Calculated properties

- Ca5TeSe4 (Immm), at 1.5 GPa: DFT-PBEsol (remark: without LO-TO splitting) top zone-centre optical mode 250 cm-1
- tetragonal Mo2RuNi (P4/mmm, tetragonal): DFT-r2SCAN (remark: without LO-TO splitting) top zone-centre optical mode 237 cm-1
- rhombohedral Te (R-3, rhombohedral): WC (remark: doubtful: it relaxed to a cell whose proportions differ from the given one's by over 8%; without LO-TO splitting) top zone-centre optical mode 117 cm-1 [lab value: Te (P3221): highest zone-centre phonon = 141 cm⁻¹ (Raman at room temperature)]
- rhombohedral ordered In0.8Ga0.2As0.6Sb0.4 (R3m, rhombohedral), +1.5% equibiaxial strain in (11-20), other strain components zero: DFT-PBEsol (remark: without LO-TO splitting) top zone-centre optical mode 209 cm-1
- Ge3S2SeTe3 (R3): r²SCAN+rVV10 (remark: without LO-TO splitting) top zone-centre optical mode 328 cm-1
- rhombohedral Hf2GaC (R3m, rhombohedral): DFT-r2SCAN (remark: without LO-TO splitting) top zone-centre optical mode 602 cm-1
- orthorhombic Ga3PN2 (Cmc21, orthorhombic), lattice fixed to that of Ga3AsN2: DFT-HSE06 (remark: without LO-TO splitting) top zone-centre optical mode 599 cm-1
- tetragonal K2AgSbO4 (I-4, tetragonal), +2% equibiaxial strain in (001): DFT-PBEsol (remark: without LO-TO splitting) top zone-centre optical mode 656 cm-1
- tetragonal W4Cu (I4/mmm, tetragonal): DFT-PBEsol (remark: without LO-TO splitting) top zone-centre optical mode 210 cm-1
- tetragonal MgHf2Au3 (P4/mmm, tetragonal), external pressure of 10 GPa: DFT-r2SCAN (remark: without LO-TO splitting) top zone-centre optical mode 278 cm-1
- tetragonal AgZnAsO4 (I-4, tetragonal): MACE-MPA-0 (machine-learned potential) (remark: without LO-TO splitting) top zone-centre optical mode 782 cm-1
- Ag2PS4 (I-42m): DFT-PBEsol (remark: without LO-TO splitting) top zone-centre optical mode 536 cm-1
- triclinic GaPSSe3 (P1, triclinic): DFT-r2SCAN (remark: without LO-TO splitting) top zone-centre optical mode 508 cm-1
- NbTi3Sb2P2 (P3m1), -1.5% uniaxial strain along [0001]: PET-OMat-S (machine-learned potential) (remark: without LO-TO splitting) top zone-centre optical mode 409 cm-1
- tetragonal Ga2S2Te (I41md, tetragonal): DFT-r2SCAN (remark: without LO-TO splitting) top zone-centre optical mode 386 cm-1
- rhombohedral YInSe2 (R-3m, rhombohedral): DFT-PBEsol (remark: without LO-TO splitting) top zone-centre optical mode 202 cm-1